Computed values

BaSrTi2O6 (P4/mmm), +2.4% equibiaxial strain in (100) by PBE0 => calculated smallest direct gap 4.127 eV [observed: BaSrTi2O6 (alloy, Pm-3m): smallest direct gap 3.96 eV (film, optical transmittance)]
L12 TaCo3 (Pm-3m), +0.75% equibiaxial strain in (110) by optB88-vdW => volume 12.1 Å³/atom [observed: unstrained TaCo3 (Pm-3m): volume 12.36 Å³/atom (diffraction)]
raspite (PbWO4) (P21/c) by PBE => volume 15.8 Å³/atom [observed: volume 14.89 Å³/atom (diffraction)]
rock-salt RbI (Fm-3m) by rSCAN => electron effective mass 0.34 m_e [observed: electron mass 0.72 m_e (polaron mass, low temperature, cyclotron resonance)]
CuInCl4 (P2/m) by PET-OMAD-S+D3(BJ) (machine-learned potential) => volume 21.1 Å³/atom
Fe2CoNi (I4/mmm) by r²SCAN => density of states within about 0.2 eV of the Fermi level 0.925 states/eV per atom, mean Fermi velocity 3.270 10⁵ m/s, spin polarisation near the Fermi level -71.82 %, largest spin moment on one atom 2.837 μB
ZrPtS4 (C2/m), -1.6% axial strain in the [001] direction by SCAN => hole mass (harmonic mean over directions) 0.699 m_e
Sr2HfTiO6 (P4/mmm), pressurized to 6 GPa by PBEsol => volume 12.4 Å³/atom
ZnGe4S5 (I4/mmm), pressurized to 4 GPa by PBEsol => volume 17.5 Å³/atom
NaH (Fm-3m) by GW (G0W0@PBE) => calculated smallest direct gap 7.031 eV
Sn8S3Se5 (C2/m) by PET-MAD-S 1.6 (machine-learned potential) (remark: without LO-TO splitting) => highest zone-center phonon 167 cm-1
BaAl2SnO6 (P4/mmm) by MACE-MPA-0 (machine-learned potential) => bulk modulus 164 GPa